First-principles data

r2SCAN+rVV10 gives SbB$_2$O$_3$F$_3$ in P2$_1$ a shear modulus of 23 GPa and a Young's modulus of 56 GPa. DFT-PBEsol gives Ni$_2$Pd$_4$Te in P4/mmm a shear modulus of 49 GPa and a Young's modulus of 132 GPa. r2SCAN+rVV10 predicts that Y$_4$TiF$_{16}$ in P$\bar{1}$ has a shear modulus of 20 GPa and a Young's modulus of 51 GPa. DFT-r2SCAN gives InWN3 in Cmme a shear modulus of 25 GPa and a Young's modulus of 71 GPa. DFT-PBEsol predicts that hexagonal ReB$_2$ in P6$_3$/mmc has a shear modulus of 285 GPa and a Young's modulus of 675 GPa. Experiment gives it a shear modulus of 273 GPa (hexagonal ReB2 type, 295 K, resonant ultrasound spectroscopy) and a Young's modulus of 712 GPa. r2SCAN+rVV10 gives NiVTe$_2$ in Pmna a shear modulus of 17 GPa and a Young's modulus of 45 GPa. r2SCAN+U gives brownmillerite-type Ca$_2$Fe$_2$O$_5$ a shear modulus of 60 GPa and a Young's modulus of 158 GPa. DFT-r2SCAN predicts that VCoRuSi in P4/nmm has a shear modulus of 115 GPa and a Young's modulus of 301 GPa.